{"compound": "orthorhombic InAlAsP", "space_group": "Pmn2₁, No. 31", "system": "lattice parameters set to InGaAsP values", "method": "PET-OMat-S (machine-learned potential)", "remark": "without LO-TO splitting", "highest optical phonon frequency at Γ [cm⁻¹]": 401}
{"compound": "cubic platinum palladium silicide PtPdSi", "space_group": "F4̄3m, No. 216", "system": "uniaxial [001] strain of +3%, laterally clamped", "method": "PET-MAD-S 1.6 (machine-learned potential)", "remark": "without LO-TO splitting", "highest optical phonon frequency at Γ [cm⁻¹]": 292}
{"compound": "hexagonal scandium indium gallium oxide Sc₂InGaO₆", "space_group": "P6̄m2, No. 187", "method": "MACE-MPA-0 (machine-learned potential)", "remark": "without LO-TO splitting", "highest optical phonon frequency at Γ [cm⁻¹]": 673}
{"compound": "wurtzite HgTe", "system": "lattice parameters set to CdTe values", "experimental value": "HgTe (zinc blende, F-43m): highest zone-centre phonon = 116 cm⁻¹ (film, 1.5 K, resonant Raman scattering)", "method": "PET-MAD-S 1.6 (machine-learned potential)", "remark": "without LO-TO splitting", "highest optical phonon frequency at Γ [cm⁻¹]": 142}